Benchmark for KSn(SO4)F (P-1)

Volume: calculated: r²SCAN+rVV10 15.83 Å³/atom; DFT-HSE06 17.54 Å³/atom; DFT-r2SCAN 16.64 Å³/atom; PBE0 17.5 Å³/atom | expt.: 16.49 Å³/atom (diffraction)